Simulation summary

- orthorhombic K<sub>2</sub>SiAs<sub>2</sub> (#72): r²SCAN+rVV10 mean atomic volume 29 Å³/atom
- rhombohedral Rb<sub>6</sub>Tl<sub>8</sub>O<sub>6</sub>Te (#148): r²SCAN+rVV10 mean atomic volume 28 Å³/atom
- triclinic selenium dioxide (#2): r²SCAN+D4 magnetic moment 0.0 μ_B/atom
- Rb3TaTe4 (P-421c): GGA-PBE formation enthalpy -0.8 eV per atom
- cubic NiZrF<sub>6</sub> (#225): GGA-PBE mean atomic volume 16 Å³/atom
- BaSrCrRuO6 (F-43m): GGA-PBE formation enthalpy -2.1 eV per atom
- tetragonal RbNaEuNbO<sub>5</sub> (#129): r2SCAN meta-GGA computed min. direct gap 0.88 eV
- L21 SmCu2In: r2SCAN meta-GGA density 8.78 g cm⁻³, energy relative to competing phases 24 meV per atom, DOS at the Fermi level 0.32 per eV per atom
- half-Heusler ZrRuTe: GGA-PBE magnetic moment 0.0 μ_B/atom
- cubic Sc<sub>2</sub>Rh<sub>6</sub>B (#225): r2SCAN meta-GGA density 9.44 g cm⁻³, energy relative to competing phases -76 meV per atom, atomisation energy per atom 6.02 eV per atom, DOS at the Fermi level 0.59 per eV per atom
- double perovskite BaYCo<sub>2</sub>O<sub>5</sub> (#51): r2SCAN meta-GGA density 6.25 g cm⁻³, energy relative to competing phases 19 meV per atom, atomisation energy per atom 5.67 eV per atom
- K2PtAs2 (Cmcm): optB86b-vdW density 5.20 g cm⁻³, energy relative to competing phases 153 meV per atom, DOS at the Fermi level 0.74 per eV per atom
- trigonal BaZn<sub>2</sub>As<sub>2</sub> (#164): r²SCAN+rVV10 mean atomic volume 24 Å³/atom; vs experiment: BaZn2As2 (Pnma): volume 23.19 Å³/atom (diffraction)
- cubic Tl<sub>2</sub>MoSiF<sub>6</sub> (#225): r²SCAN+U saturation magnetic polarisation J<sub>s</sub> 0.00 T
- triclinic NaErP<sub>2</sub>S<sub>6</sub> (#2): r2SCAN meta-GGA density 3.30 g cm⁻³, energy relative to competing phases -30 meV per atom
- hexagonal YCl<sub>2</sub>F (#194): r²SCAN+rVV10 mean atomic volume 21 Å³/atom
- hexagonal SrAu<sub>5</sub> (#191): r2SCAN meta-GGA density 13.92 g cm⁻³, atomisation energy per atom 3.64 eV per atom, DOS at the Fermi level 0.34 per eV per atom
- tetragonal Li<sub>5</sub>Co<sub>2</sub>Al<sub>3</sub> (#123): GGA-PBE mean atomic volume 15 Å³/atom
- trigonal GdMnBr (#164): GGA-PBE formation enthalpy -0.9 eV per atom
- triclinic CsMnAu<sub>4</sub>Ga<sub>3</sub> (#1): r2SCAN meta-GGA largest atom-resolved magnetic moment 4.23 μB, saturation magnetic polarisation J<sub>s</sub> 0.00 T, spin polarization ratio at the Fermi energy (absolute value) 0.0 %, energy advantage of parallel spin alignment over the best alternative arrangement -16 meV per magnetic atom
- La3Al (Cmcm): GGA-PBE density 5.78 g cm⁻³, energy relative to competing phases 41 meV per atom, atomisation energy per atom 4.20 eV per atom, DOS at the Fermi level 1.20 per eV per atom; vs experiment: La3Al (hexagonal, P63/mmc): density 5.971 g/cm³ (X-ray density)
- orthorhombic KMnI<sub>3</sub> (#62): r²SCAN+U+rVV10 computed min. direct gap 3.21 eV
- La2NiMnO6 (I4/m): r²SCAN+U mean atomic volume 12 Å³/atom
- TlScSe2 (R-3m): HSE06 hybrid DFT computed min. direct gap 1.95 eV
- orthorhombic V<sub>2</sub>SiP (#31): r2SCAN meta-GGA mean atomic volume 13 Å³/atom
- CrNbVO6 (Cmmm): r²SCAN+U largest atom-resolved magnetic moment 2.38 μB, saturation magnetic polarisation J<sub>s</sub> 0.49 T, energy advantage of parallel spin alignment over the best alternative arrangement 1 meV per magnetic atom
- trigonal MnTi<sub>2</sub>S<sub>6</sub> (#164): r²SCAN+rVV10 (remark: the magnetic order is undecided) magnetic moment 0.3 μ_B/atom
- tetragonal KV<sub>2</sub>O<sub>2</sub>F<sub>5</sub> (#139): r²SCAN+rVV10 largest atom-resolved magnetic moment 0.71 μB, saturation magnetic polarisation J<sub>s</sub> 0.00 T, energy advantage of parallel spin alignment over the best alternative arrangement -20 meV per magnetic atom
- hexagonal LuIrBe (#194): GGA-PBEsol magnetic moment 0.0 μ_B/atom
- T′-La2PdO4 (I4/mmm): GGA-PBE density 7.03 g cm⁻³, energy relative to competing phases 58 meV per atom, atomisation energy per atom 6.08 eV per atom; vs experiment: density 7.177 g/cm³ (powder, X-ray)
- monoclinic NaYbSi<sub>2</sub>O<sub>6</sub> (#15): r2SCAN meta-GGA (remark: the magnetic order is undecided) magnetic moment 0.0 μ_B/atom
- K2MnVCl6 (Pmc21): r²SCAN+U+rVV10 density 2.65 g cm⁻³, energy relative to competing phases 17 meV per atom